{"formula": "copper metavanadate (CuV₂O₆)", "sg": "No. 2", "case": "+1% [001] uniaxial strain", "xc": "MACE-MPA-0+D3(BJ) (machine-learned potential)", "remark": "without LO-TO splitting", "highest-frequency Γ mode without LO–TO splitting [cm-1]": 845}
{"formula": "CdCa₄Te₅", "sg": "No. 139", "xc": "PET-OMAD-S (machine-learned potential)", "remark": "without LO-TO splitting", "highest-frequency Γ mode without LO–TO splitting [cm-1]": 184}
{"formula": "Sn₂TlRbCl₆", "sg": "No. 146", "case": "at the lattice parameters of RbTlPb₂Cl₆", "xc": "DFT-PBEsol", "remark": "without LO-TO splitting", "highest-frequency Γ mode without LO–TO splitting [cm-1]": 243}
{"formula": "Nb₃B₄", "sg": "No. 71", "case": "[010]–[001] shear strain: +1.5%", "xc": "PET-OMat-S (machine-learned potential)", "remark": "without LO-TO splitting", "highest-frequency Γ mode without LO–TO splitting [cm-1]": 733}
{"formula": "ZnNbSc₂", "sg": "No. 123", "case": "at the lattice parameters of Sc₂ZrZn", "xc": "DFT-PBEsol", "remark": "without LO-TO splitting", "highest-frequency Γ mode without LO–TO splitting [cm-1]": 204}
{"formula": "HgAu₂SiS₄", "sg": "No. 121", "xc": "DFT (r2SCAN)", "remark": "without LO-TO splitting", "highest-frequency Γ mode without LO–TO splitting [cm-1]": 476}
{"formula": "ScCu4In", "sg": "F-43m", "case": "+0.8% uniaxial strain along [001]", "xc": "DFT-PBEsol", "remark": "without LO-TO splitting", "highest-frequency Γ mode without LO–TO splitting [cm-1]": 313}
{"formula": "WGe₅C₆", "sg": "No. 21", "xc": "GFN1-xTB (tight binding)", "remark": "without LO-TO splitting", "highest-frequency Γ mode without LO–TO splitting [cm-1]": 689}
{"formula": "BaMnGe", "sg": "P4/nmm", "case": "-2% biaxial strain in the (100) plane", "xc": "DFT (r2SCAN)", "remark": "doubtful: this method may have relaxed the cell to another structure than the given one; without LO-TO splitting", "highest-frequency Γ mode without LO–TO splitting [cm-1]": 215}
{"formula": "Rb₄SSe", "sg": "No. 166", "xc": "DFT-PBEsol", "remark": "without LO-TO splitting", "highest-frequency Γ mode without LO–TO splitting [cm-1]": 161}
{"formula": "NiNb", "sg": "P21/m", "case": "on the lattice of NiHf", "xc": "DFT-PBEsol", "remark": "without LO-TO splitting", "highest-frequency Γ mode without LO–TO splitting [cm-1]": 233}
{"formula": "Mg₃Zn₃Se₅Te", "sg": "No. 156", "xc": "DFT-PBEsol", "remark": "without LO-TO splitting", "highest-frequency Γ mode without LO–TO splitting [cm-1]": 338}
{"formula": "Zn₂Hg₃Te₅", "sg": "No. 44", "xc": "DFT (r2SCAN)", "remark": "without LO-TO splitting", "highest-frequency Γ mode without LO–TO splitting [cm-1]": 174}
{"formula": "PdSnBi2", "sg": "Cmmm", "xc": "DFT-PBEsol", "remark": "without LO-TO splitting", "highest-frequency Γ mode without LO–TO splitting [cm-1]": 170}
{"formula": "GeVCSn", "sg": "No. 9", "case": "pressurized to 5 GPa", "xc": "DFT-PBEsol", "remark": "without LO-TO splitting", "highest-frequency Γ mode without LO–TO splitting [cm-1]": 613}
{"formula": "germanium dibromide (GeBr₂)", "sg": "No. 19", "xc": "DFT (LDA)", "remark": "without LO-TO splitting", "highest-frequency Γ mode without LO–TO splitting [cm-1]": 181}
{"formula": "CdPb₃Te₄", "sg": "No. 47", "case": "(001) in-plane biaxial strain of +1%", "xc": "GFN1-xTB (tight binding)", "remark": "without LO-TO splitting", "highest-frequency Γ mode without LO–TO splitting [cm-1]": 156}
{"formula": "Hg₅Se₄Te", "sg": "No. 160", "xc": "DFT-PBEsol", "remark": "without LO-TO splitting", "highest-frequency Γ mode without LO–TO splitting [cm-1]": 174}
{"formula": "laitakarite (Bi₄Se₃)", "xc": "GFN1-xTB (tight binding)", "remark": "without LO-TO splitting", "highest-frequency Γ mode without LO–TO splitting [cm-1]": 191}
{"formula": "RbIn4I5", "sg": "I4/m", "case": "+1.5% biaxial strain in the (001) plane", "xc": "PET-OMAD-S (machine-learned potential)", "remark": "without LO-TO splitting", "highest-frequency Γ mode without LO–TO splitting [cm-1]": 116}
{"formula": "Pb3SnTe4", "sg": "P4/mmm", "xc": "DFT-PBEsol", "remark": "without LO-TO splitting", "highest-frequency Γ mode without LO–TO splitting [cm-1]": 106, "experimental value": "Sn0.25Pb0.75Te (alloy, Fm-3m): highest zone-centre phonon = 35.7 cm⁻¹ (film, 300 K, infrared reflectivity)"}
{"formula": "YLa₃S₆", "sg": "No. 156", "xc": "MACE-MPA-0 (machine-learned potential)", "remark": "without LO-TO splitting", "highest-frequency Γ mode without LO–TO splitting [cm-1]": 283}
{"formula": "Ba2Ir", "sg": "P63mc", "xc": "PET-OMat-S (machine-learned potential)", "remark": "without LO-TO splitting", "highest-frequency Γ mode without LO–TO splitting [cm-1]": 108}
{"formula": "Nb₃Ge₅As", "sg": "No. 5", "xc": "PET-OMat-S (machine-learned potential)", "remark": "without LO-TO splitting", "highest-frequency Γ mode without LO–TO splitting [cm-1]": 249}
{"formula": "Al₂AsSb", "sg": "No. 21", "xc": "DFT-PBEsol", "remark": "without LO-TO splitting", "highest-frequency Γ mode without LO–TO splitting [cm-1]": 360}
{"formula": "Co₃Si", "sg": "No. 221", "xc": "DFT-PBEsol", "remark": "without LO-TO splitting", "highest-frequency Γ mode without LO–TO splitting [cm-1]": 351}
{"formula": "AgRuTi₄", "sg": "No. 123", "xc": "PET-OMat-S (machine-learned potential)", "remark": "without LO-TO splitting", "highest-frequency Γ mode without LO–TO splitting [cm-1]": 322}
{"formula": "Cd2MnS3", "sg": "P63mc", "case": "+3% biaxial strain in the (11-20) plane", "xc": "PET-OMat-S (machine-learned potential)", "remark": "not the ground state; without LO-TO splitting", "highest-frequency Γ mode without LO–TO splitting [cm-1]": 294}
{"formula": "SrCsH₂F", "sg": "No. 123", "case": "ε_biax = +3% in the (001) plane, all other strains zero", "xc": "DFT-PBEsol", "remark": "without LO-TO splitting", "highest-frequency Γ mode without LO–TO splitting [cm-1]": 924}
{"formula": "spinel V₂CdO₄", "xc": "DFT-PBEsol", "remark": "not the ground state; without LO-TO splitting", "highest-frequency Γ mode without LO–TO splitting [cm-1]": 638}
{"formula": "SrClBr", "sg": "No. 166", "case": "at the lattice parameters of BaClBr", "xc": "hybrid DFT (HSE06)", "remark": "without LO-TO splitting", "highest-frequency Γ mode without LO–TO splitting [cm-1]": 155}
{"formula": "oxygen difluoride (OF₂)", "sg": "No. 141", "xc": "r2SCAN+D3(BJ)", "remark": "without LO-TO splitting", "highest-frequency Γ mode without LO–TO splitting [cm-1]": 1017}